{"formula": "ordered Ba₀.₅Ca₀.₅HfO₃", "sg": "Pmm2", "case": "under 6 GPa", "xc": "r2SCAN meta-GGA", "theoretical band-gap energy [eV]": 4.39}
{"formula": "ordered BaZr₀.₅Ti₀.₅O₃", "sg": "I4/mmm", "case": "lattice fixed to that of Pb₂ZrTiO₆", "xc": "GGA-PBE", "theoretical band-gap energy [eV]": 2.37, "experimental value": "unstrained BaZr0.5Ti0.5O3 (alloy, Pm-3m): band gap 3.3 eV (diffuse reflectance)"}
{"formula": "FeGa₃ (iron trigallide)", "sg": "P4₂/mnm", "xc": "DFT-LDA", "theoretical band-gap energy [eV]": 0.44}
{"formula": "AlBAs2", "sg": "R3m", "xc": "HSE06 hybrid DFT", "theoretical band-gap energy [eV]": 1.21}
{"formula": "LaO₉Y₅", "sg": "Cm", "case": "(001) plane strained biaxially by +1.6%", "xc": "HSE06@PBE", "theoretical band-gap energy [eV]": 5.64}
{"formula": "CdGeO₄Zn", "sg": "Imma", "xc": "HSE06@PBE", "theoretical band-gap energy [eV]": 2.24}
{"formula": "cubic zinc monosulfide", "case": "+1% strain applied along the [111] axis", "xc": "GW (G₀W₀@PBEsol)", "theoretical band-gap energy [eV]": 3.27, "experimental value": "unstrained ZnS (cubic, F-43m): band gap 3.67 eV (298 K)"}
{"formula": "NaYS₂ (sodium yttrium sulfide)", "sg": "R-3m", "xc": "r2SCAN meta-GGA", "theoretical band-gap energy [eV]": 2.71, "experimental value": "NaYS2 (R-3m): band gap 4.01 eV (doped, band edge in photoluminescence excitation)"}
{"formula": "ordered Mg₀.₂₅Cd₀.₂₅Zn₀.₅O", "sg": "Pm", "case": "+2% strain along [001], no Poisson relaxation", "xc": "PBE+D3", "theoretical band-gap energy [eV]": 0.72}
{"formula": "TaNbN2", "sg": "Pmm2", "xc": "PW91", "theoretical band-gap energy [eV]": 0.00}
{"formula": "ordered In₀.₂₅Ga₀.₅Al₀.₂₅As", "sg": "Pm", "xc": "DFT-LDA", "theoretical band-gap energy [eV]": 0.30}
{"formula": "ordered Al₁.₅In₀.₅NAs", "sg": "P3m1", "case": "P3m1 chemical order, 22% hetero-pairs", "xc": "HSE06 hybrid DFT", "theoretical band-gap energy [eV]": 0.00}